PBE+D3(BJ) run on AlB2As3 [P-3m1, trigonal] finished: lattice constant a = 3.363 Å, lattice constant c = 19.86 Å, density = 4.666 g/cm³, mean distance to the nearest neighbour = 2.084 Å
SevenNet-l3i5 (machine-learned potential) run on Ru5NiGe3Si3 [Imm2, orthorhombic] finished: lowest optical phonon at the zone centre (negative if imaginary) = 59.12 cm⁻¹
DFT-PBEsol run on Pb2ZrSnO6 [Pmm2, orthorhombic] finished: lattice constant a = 4.109 Å, lattice constant b = 8.174 Å, lattice constant c = 4.193 Å, density = 8.494 g/cm³, mean distance to the nearest neighbour = 2.129 Å
MACE-MPA-0+D3(BJ) (machine-learned potential) run on GaAlP2 [P3m1] finished: volume = 20.3 Å³ per atom
DFT-PBEsol run on TiNbCN [P-6m2] finished: density = 5.777 g/cm³, mean distance to the nearest neighbour = 2.071 Å, lattice constant a = 3.588 Å, lattice constant c = 4.300 Å, mean distance from the Ti site to its 4 nearest neighbours = 2.091 Å
DFT-PBE run on Sn2CO6 [C222, orthorhombic] finished: volume = 16.9 Å³ per atom
EAM (force field) run on AgNiCu2 [R-3m, rhombohedral] finished: bulk modulus = 115 GPa
DFT-r2SCAN run on Pt5InSi [P4/mmm, tetragonal] finished: density of states within about 0.2 eV of the Fermi level = 0.389 states/eV per atom
SevenNet-0 (machine-learned potential) run on hafnium silicate [Ima2, orthorhombic], -0.5% uniaxial strain along [100] finished: volume = 25.4 Å³ per atom [observed: unstrained HfSiO4 (I41/amd): volume 10.73 Å³/atom (diffraction)]
DFT-PBE run on CaMgF4 [Pmn21], on the lattice of SrMgF4 finished: mean distance to the nearest neighbour = 2.114 Å, mean distance from the Ca site to its 9 nearest neighbours = 2.482 Å
PW91 run on KScZr2O6 [P4/mmm, tetragonal] finished: theoretical band gap = 1.65 eV
DFT (LDA) run on AlNbO4 [Cmmm], +3% uniaxial strain along [001] finished: lattice constant a = 6.316 Å, lattice constant b = 6.350 Å, lattice constant c = 3.050 Å, density = 4.992 g/cm³, mean distance to the nearest neighbour = 1.921 Å, shortest distance from Nb to its first shell of neighbours = 1.946 Å
PET-OMAD-S (machine-learned potential) run on Ba3ZrTi2O9 [P4/mmm, tetragonal], -3.6% biaxial strain in the (001) plane finished: energy relative to the unstrained cell = 40.95 meV/atom, mean in-plane stress, positive in tension = -14.78 GPa
DFT-PBEsol run on Pb3ZrHfSnO9 [Pm, monoclinic] finished: hole mass (harmonic mean over directions) = 0.761 m_e
PET-MAD-S 1.6 (machine-learned potential) run on Cd6SeTe5 [Cm, monoclinic] finished: lowest optical phonon at the zone centre (negative if imaginary) = 27.77 cm⁻¹
DFT-PBE run on ordered Sn0.125Si0.875C [Cm, monoclinic], -4.5% uniaxial strain along [001] finished: volume = 10.8 Å³ per atom